Li12FeCr3Ti4O20 (Pm) by r2SCAN+U => G-modulus 78 GPa, modulus of elasticity 192 GPa
copper(II) oxide (Cccm) by HSEsol => theoretical direct band gap 2.67 eV, mass density 6.94 g/cc, energy relative to the most stable decomposition products 79 meV atom⁻¹; vs expt.: CuO (monoclinic, C2/c): density = 6.45 g/cm³ (293 K)
CuNi4Se5 (C2/m) by r2SCAN+rVV10 => ΔEf -0.30 eV per atom
ScBe3AlC3 (R3m) by diffusion Monte Carlo on cohesion (with LDA's fixed nodes) => E_coh (DMC) 5.40 eV per atom
zirconium dioxide (Pa-3), (111) face by r²SCAN => ionization energy 7.37 eV
WOI2 (P42/mmc) by r2SCAN+rVV10 (remark: the magnetic order is undecided) => net spin moment 0.00 μB/atom
MgMn2MoO6 (Ibca) by r2SCAN+U => ΔEf -2.22 eV per atom
InGaO (P21/c) by r²SCAN => ΔEf -1.17 eV per atom
Na2SnOsO6 (C2/m) by HSE06 => theoretical band-gap energy 0.00 eV
ZrNb3Fe8 (P-3m1), (10-11) face by r²SCAN => surface energy σ 2.59 J m-2
Mg19SiN10S2 (P63/mmc) by r²SCAN => net spin moment 0.00 μB/atom
BiZr2O2 (I4/mmm), (105) surface by r²SCAN => work function Φ 4.11 eV
MgCd2FeSn2O8 (P2221) by HSE06 => ΔEf -1.69 eV per atom
CsRb2Na2SiP3 (Cmce) by LAK => theoretical direct band gap 1.64 eV, theoretical band gap with SOC 1.41 eV
CuMnOSe (P21/m) by r2SCAN+rVV10 => ΔEf -1.05 eV per atom
IrSe2 (P-3m1) by r²SCAN => cell volume per atom 22.3 Å³/atom; vs expt.: IrSe2 (Pnma): volume = 19.35 Å³/atom (diffraction)